Simulation summary

| Compound | Symmetry | Case | Functional | Result | experiment |
|---|---|---|---|---|---|
| LiHSe | Pmc21 | - | HSE06@PBE | calculated smallest valence-to-conduction band gap at the same k-point 3.583 eV | - |
| Al$_4$PAs$_3$ | No. 38 | at the lattice parameters of Ga$_4$PAs$_3$ | HSE06 | calculated smallest valence-to-conduction band gap at the same k-point 2.189 eV | - |
| In$_2$HfZrF$_{10}$ | No. 8 | - | HSE06 | calculated smallest valence-to-conduction band gap at the same k-point 4.562 eV | - |
| Ti$_2$Sn$_2$S$_7$Se | No. 156 | - | HISS | calculated smallest valence-to-conduction band gap at the same k-point 1.147 eV | - |
| Pb$_3$HgS$_2$Se$_2$ | No. 160 | - | HSE06 | calculated smallest valence-to-conduction band gap at the same k-point 1.624 eV | - |
| Sr$_2$AlNbO$_6$ | No. 123 | uniaxial [001] strain of -1% | HLE17 | calculated smallest valence-to-conduction band gap at the same k-point 1.304 eV | - |
| MgCd$_2$Cl$_6$ | No. 12 | - | revM11 | calculated smallest valence-to-conduction band gap at the same k-point 10.72 eV | - |
| HgF | No. 139 | - | GW (G0W0 from r2SCAN) | calculated smallest valence-to-conduction band gap at the same k-point 4.265 eV | - |
| HfSTe | No. 39 | - | HSE06 | calculated smallest valence-to-conduction band gap at the same k-point 1.065 eV | - |
| ZrTiO$_4$ | No. 109 | at p = 6 GPa | HSE06 | calculated smallest valence-to-conduction band gap at the same k-point 4.193 eV | ZrTiO4 (alloy, Pbcn) at ambient pressure: band gap 3.65 eV (diffuse reflectance at room temperature) |
| Na$_2$SiMoN$_4$ | No. 82 | under biaxial strain of +1.5% in the (001) plane | HSE06 | calculated smallest valence-to-conduction band gap at the same k-point 3.704 eV; strain energy E$_s$ 2.185 meV/atom; avg. in-plane stress (+ = tension) 1.710 GPa | - |
| BaPdO$_3$ | No. 194 | - | r2SCAN | calculated smallest valence-to-conduction band gap at the same k-point 2.063 eV | - |
| TlPbI$_2$Br | No. 47 | at p = 2 GPa | PBEsol | calculated smallest valence-to-conduction band gap at the same k-point 1.095 eV | - |
| Cs$_2$HgS$_2$ | No. 12 | - | HSE06 | calculated smallest valence-to-conduction band gap at the same k-point 3.107 eV | - |
| InAlSbAs | No. 25 | at the lattice parameters of InGaSbAs | HSE06 | calculated smallest valence-to-conduction band gap at the same k-point 0.992 eV | - |
| Ba$_2$GeSe$_4$ | No. 11 | under biaxial strain of +1% in the (100) plane | GLLB-SC | calculated smallest valence-to-conduction band gap at the same k-point 2.824 eV | - |